First-principles data

r2SCAN meta-GGA run on Sc2CuGa8 (P4/mmm) finished: calculated bandgap energy = 0.0 eV
DFT (PBEsol) run on TiTaB2 (R-3m) finished: V/N = 12 Å^3/atom
PET-OMAD-S (machine-learned potential) run on 2H-copper indium oxide (P63/mmc), pressurized to 8 GPa finished: V/N = 13 Å^3/atom [expt.: CuInO2 (R-3m) at ambient pressure: volume 13.60 Å³/atom (diffraction)]
HSE06 hybrid DFT run on ordered Ge0.5Si0.5O2 (Pmma) finished: calculated bandgap energy = 5.8 eV
SevenNet-0+D3(BJ) (machine-learned potential) run on titanium orthosilicate (TiSiO4) (P2) (remark: without LO-TO splitting) finished: highest phonon wavenumber at q = 0 (without LO–TO splitting) = 1099 cm⁻¹
PET-MAD-S 1.6 (machine-learned potential) run on MgCdSeTe (P3m1) finished: bulk elastic modulus = 40 GPa
r2SCAN meta-GGA run on chromium niobate (CrNbO4) (I-4m2) finished: maximum spin magnetic moment on a single atom = 2.851 μB
SevenNet-0+D3(BJ) (machine-learned potential) run on magnesium niobate (MgNb2O6) (P2/c) finished: bulk elastic modulus = 91 GPa
DFT (PBEsol) run on vanadium nitride (VN) (P-62m) finished: D_calc = 5.958 g/cm3, average nearest-neighbor distance = 1.915 Å, cell parameter a = 4.861 Å, lattice parameter c = 2.654 Å, average distance from the V site to its first coordination shell = 1.983 Å [expt.: VN (Fm-3m): density 6.1 g/cm³ (given as specific gravity)]
DFT (PBE) run on AgCuCl2 (R3m), pressurized to 1.5 GPa finished: cell parameter a = 3.850 Å, lattice parameter c = 20.80 Å, D_calc = 4.520 g/cm3, average nearest-neighbor distance = 2.357 Å, minimum first-shell distance around Ag = 2.514 Å, longest Ag bond length in the first coordination shell = 2.608 Å
PET-OMAD-S (machine-learned potential) run on Al3PAs2 (P3m1), on the lattice of Ga3PAs2 finished: elastic tensor component C44 = 33.18 GPa, Poisson's ratio (Hill) = 0.286, longitudinal wave speed cL in a polycrystal = 6.173 km/s, vt (polycrystal) = 3.377 km/s, θD from elastic constants = 401.3 K
DFT (PBE) run on fluorite-type magnesium fluoride finished: wavenumber of the lowest-lying optical phonon at the Brillouin zone centre (negative if imaginary) = 231.4 cm⁻¹, mean electronic dielectric constant ε∞ = 2.136, static refractive index n(0) averaged over directions = 1.462, linear birefringence (e-ray index minus o-ray index) = 0.000 [expt.: MgF2 (P42/mnm): refractive index 1.39 (at 633 nm), size of the birefringence 0.012 (single crystal, at 589.3 nm); MgF2 (rutile, P42/mnm): electronic permittivity 1.9]
DFT (PBE) run on Mg2ZnO3 (C2/m), +1.5% biaxial strain in the (001) plane, other dimensions held finished: electron effective mass m* = 0.28 mₑ
DFT (PBE) run on Nb3Co3GeSi2 (P-62m) finished: V/N = 14 Å^3/atom
r2SCAN meta-GGA run on PdNiGeSi (Pmn21), ε_biax = +0.5% in the (100) plane finished: electronic density of states near the Fermi level (within about 0.2 eV) = 0.301 states/eV per atom, E_strain = 0.161 meV atom⁻¹, avg. in-plane stress (+ = tension) = 0.541 GPa
DFT (PBE) run on NbTi3O8 (C2/m), uniaxial strain ε = +1.2% along [100] (remark: doubtful) finished: electronic density of states near the Fermi level (within about 0.4 eV) = 0.358 states/eV per atom, spin polarisation of the electronic states near the Fermi level = 18.47 %
r²SCAN+rVV10 run on AgNiSbCl (R3m) finished: electronic density of states near the Fermi level (within about 0.2 eV) = 0.552 states/eV per atom, average band velocity magnitude at EF = 3.345 10⁵ m/s
DFT (PBEsol) run on silver gallium oxide (AgGaO2) (R-3m), using the AgInO2 cell parameters finished: wavenumber of the lowest-lying optical phonon at the Brillouin zone centre (negative if imaginary) = 78.59 cm⁻¹
GLLB-SC run on PbZrO2Se (P4mm), under biaxial strain of +2% in the (100) plane, other dimensions fixed finished: hole effective mass mh* harmonically averaged over directions = 0.795 mₑ
PET-OMat-S+D3(BJ) (machine-learned potential) run on ordered In0.2Ga0.8As (Imm2), ε_biax = +2% in the (001) plane finished: V/N = 24 Å^3/atom
PET-MAD-S 1.6 (machine-learned potential) run on HgZn2S3 (P3m1), -1% biaxial strain in the (0001) plane finished: V/N = 21 Å^3/atom
DFT (PBEsol) run on In2BSb2As (Imm2) finished: D_calc = 5.939 g/cm3, average nearest-neighbor distance = 2.392 Å, cell parameter a = 4.074 Å, lattice parameter b = 12.64 Å, lattice parameter c = 6.071 Å, average distance from the B site to its 4 nearest neighbors = 2.277 Å
r2SCAN meta-GGA run on NbSiP (P4/nmm) finished: calculated bandgap energy = 0.0 eV
PBEsol+D3(BJ) run on α-mercury sulfide, ε_biax = -0.75% in the (10-10) plane (remark: doubtful) finished: hole effective mass mh* harmonically averaged over directions = 0.477 mₑ
DFT-LDA run on iron orthosilicate (Fe2SiO4) (I-42m) (remark: not the ground state) finished: V/N = 11 Å^3/atom [expt.: Fe2SiO4 (Pnma): volume 10.78 Å³/atom (296 K, diffraction)]
r2SCAN meta-GGA run on ordered AlP0.5As0.5 (P-4m2) finished: calculated bandgap energy = 1.6 eV
PET-OMat-S+D3(BJ) (machine-learned potential) run on YSc3InN5 (Cm) finished: bulk elastic modulus = 184 GPa
DFT (PBEsol) run on strontium zirconate (SrZrO3) (R3m) finished: V/N = 14 Å^3/atom [expt.: SrZrO3 (Pnma): volume 13.79 Å³/atom (diffraction)]
HSE06@PBE run on Ba2OsH6 (Fm-3m) finished: calculated bandgap energy = 3.1 eV
DFT (PBEsol) run on Zr2VRu3Si3 (Amm2), ε_biax = +1% in the (001) plane finished: cell parameter a = 3.670 Å, lattice parameter b = 11.22 Å, lattice parameter c = 6.569 Å, D_calc = 7.622 g/cm3, average nearest-neighbor distance = 2.513 Å, minimum first-shell distance around V = 2.581 Å
DFT (PBE) run on Ir4ZnAlB4 (C2/m) finished: electronic density of states near the Fermi level (within about 0.2 eV) = 0.213 states/eV per atom
MACE-MPA-0 (machine-learned potential) run on ordered Mg0.75Cd0.25O (Pm-3m) finished: bulk elastic modulus = 141 GPa